formula; space group; case; method; result; experimental value
InAl3N3P; Pm; -1.5% biaxial strain in the (001) plane; SevenNet-0+D3(BJ) (machine-learned potential); "energy relative to the unstrained structure 3.475 meV atom⁻¹; average in-plane stress (tensile positive) -2.688 GPa"; -
CuAl2-type FeGe2; -; P = 9 GPa; PBEsol; computed band-gap energy 0.00 eV; FeGe2 (I4/mcm) at ambient pressure: band gap = 0 eV (metallic, no gap)
monoclinic NiSi; C2/m; -; HSE06; computed band-gap energy 0.00 eV; NiSi (Pnma): band gap = 0 eV (a metal, no gap)
tetragonal Rh2PdAl; I4/mmm; -; LDA; "density of states within about 0.2 eV of the Fermi energy 1.190 states/eV per atom; average Fermi velocity 2.400 10⁵ m/s"; -